First-principles data

Q: What does GGA-PBEsol give for a neutral vacancy on the silicon sublattice (next to 5 Pd and 4 Pt) in PtPdSi (No. 38) (supercell size: 36 atoms, reference: pure elements)?
A: The E_form is 2.89 eV.

Q: What does GGA-PBEsol give for rock-salt EuO?
A: The average electron speed at the Fermi level is 1.385 10⁵ m/s and the maximum local spin moment is 6.662 μB.
When it is measured, the ordered moment is 6.9 μB (rock salt, for Eu).

Q: What does r²SCAN give for tetragonal ZrH₂?
A: The D(E) averaged from about 0.4 eV below to about 0.4 eV above E_F is 0.222 states/eV per atom.

Task: estimate the GGA-PBEsol result for CoPtCu (No. 156).
Answer: D(E) averaged from about 0.4 eV below to about 0.4 eV above E_F 0.974 states/eV per atom, spin polarisation of the electronic states near the Fermi level -62.42 %, shear modulus (VRH average) 96.95 GPa, E_VRH 253.9 GPa, C11 406.1 GPa and C12 158.3 GPa

Task: estimate the HSE06@PBE result for a nanosheet of berndtite (SnS₂) (No. 164) (1L).
Answer: calculated lowest direct band-gap energy E_dir 2.669 eV
Measurements on bulk SnS2 (P-3m1) find a smallest direct gap of 2.88 eV (optical measurement).

Q: What does PET-MAD-S 1.6 (machine-learned potential) give for InGaSc₆N₈ (No. 42)?
A: The enthalpy of formation is -1.62 eV/atom.

Q: What does GGA-PBEsol give for a (110) film of NaYAgIn (about 8 Å thick, with Tl for the outermost In)?
A: The work function Φ is 3.42 eV.

Task: estimate the GGA-PBE result for Si3C2Ge (I-4m2).
Answer: unit-cell edge length a 3.282 angstrom, unit-cell parameter c 14.92 angstrom, calculated density 3.739 g/cm³, mean NN distance 2.002 angstrom and min. internuclear distance 1.933 angstrom

Q: What does GGA-PBEsol give for Si₂CGe (No. 31)?
A: The enthalpy of formation is 0.24 eV/atom.

Q: What does r²SCAN give for Re2C (P63/mmc)?
A: The enthalpy of formation is -0.12 eV/atom.

Q: What does GGA-PBE give for Sn₂Si₃Ge₄C (No. 156) (remark: doubtful: the cell and its end members may not have kept one structure)?
A: The mixing energy relative to Sn₂Si₃C₅ and Sn₂Si₃Ge₅ in the P3m1 structure is 239.1 meV atom⁻¹.

Task: estimate the HSE06@PBE result for a nanosheet of α-GeSe (number of layers: 4).
Answer: conduction band minimum below the vacuum level 3.51 eV
In experiments on GeSe (Pnma), the electron affinity is 4.27 eV (ionisation energy less the band gap).

Q: What does optB88-vdW give for neutral interstitial tellurium in ZnCdTe₂ (No. 122) (supercell size: 32 atoms, reference: pure elements) (remark: doubtful: it includes the strain energy of another functional's geometry)?
A: The E_form is 2.46 eV.

Q: What does GGA-PBE give for selenium at the arsenic position (site 5 of 6) in In₂AlAs₃ (No. 156) (site fraction 1/24) (remark: doubtful: it includes the strain energy of another functional's geometry)?
A: The energy of substitution is -0.28 eV.

Q: What does r²SCAN give for epsilon-InSe (P-6m2)?
A: The calculated bandgap is 0.70 eV.
In experiments on InSe (P-6m2), the band gap is 1.31 eV (4 K, near-band-edge photoluminescence peak).

Q: What does GGA-PBE give for TiSb₂(101) (No. 140) (film thickness 10.8 Å) (remark: doubtful: it includes the strain energy of another functional's geometry)?
A: The γ_surf is 0.86 J/m^2.

Q: What does GGA-PBEsol give for Ni₃Al₄(001) (No. 12) (film thickness 13.5 Å)?
A: The γ_surf is 1.63 J/m^2.

Q: What does r²SCAN+rVV10 give for WMoO₆ (No. 31)?
A: The orientationally averaged effective hole mass (harmonic average) is 1.749 m0.

Q: What does PET-MAD-S 1.6 (machine-learned potential) give for neutral molybdenum on the tungsten site in WMo₃N₄ (No. 187) (supercell size: 32 atoms, reference: pure elements)?
A: The E_form is -0.26 eV.

Q: What does LDA give for FeTeS (No. 31) (remark: doubtful: it includes the strain energy of another functional's geometry)?
A: The mixing energy relative to FeTe₂ and FeS₂ in the Pnnm structure is 103.9 meV atom⁻¹.

Q: What does r²SCAN give for Pb₃STe₂(100) (No. 139) (film thickness 11.1 Å) (remark: doubtful: it includes the strain energy of another functional's geometry)?
A: The γ_surf is 0.30 J/m^2.

Q: What does SevenNet-l3i5 (machine-learned potential) give for PbSbAsO₆ (No. 149)?
A: The shear modulus (VRH average) is 44.89 GPa, the E_VRH is 117.0 GPa, the maximum zone-centre vibrational frequency of the computational cell is 656.0 cm-1, the mixing energy relative to PbAs₂O₆ and PbSb₂O₆ in the P3̄1m structure is 12.78 meV atom⁻¹, the Hill-averaged Poisson ratio is 0.303 and the longitudinal wave velocity of the polycrystalline aggregate is 4.960 km/s.

Task: estimate the HSE06@PBE result for Cs₂TlInF₆ (No. 225).
Answer: calculated bandgap 4.90 eV

Task: estimate the HSE03 result for a nanosheet of Nb₂STe₂Se.
Answer: work function Φ 5.16 eV

Task: estimate the LDA result for SrCuNiAs₂ (No. 119) (remark: doubtful: it includes the strain energy of another functional's geometry).
Answer: enthalpy of formation -0.64 eV/atom

Task: estimate the GGA-PBE result for Pb₄S₂SeTe(100) (No. 12) (film thickness 21.1 Å).
Answer: calculated bandgap 0.68 eV

Q: What does rev-vdW-DF2 give for N substituting for C in rhombohedral graphite (C) (R-3m) (under -0.75% of biaxial strain in the (0001) plane, 1 in 32)?
A: The calculated energy gap between occupied and unoccupied states is 0.000 eV.

Q: What does GGA-PBEsol give for InAlAsSb(112̄0) (No. 160) (film thickness 5.8 Å) (remark: doubtful: the cell's symmetry or starting geometry may have kept it from a lower structure)?
A: The work function Φ is 4.28 eV.

Q: What does GGA-PBEsol give for a neutral vacancy on the silicon sublattice in Hf₃Si₃N₈ (No. 146) (28-atom supercell)?
A: The total magnetization of the cell is 2 μB and the maximum local spin moment is 0.390 μB.

Q: What does TPSS give for CaP₃ (No. 12)?
A: The calculated bandgap is 0.00 eV.

Q: What does PBE+D3(BJ) give for a sheet of BiSbTe3 (R3m) (3 layers) (remark: doubtful)?
A: The conduction band minimum below the vacuum level is 4.35 eV.

Q: What does r²SCAN give for a (001) thin film of LiTiO₂ (roughly 8 angstroms thick)?
A: The calculated bandgap is 0.00 eV.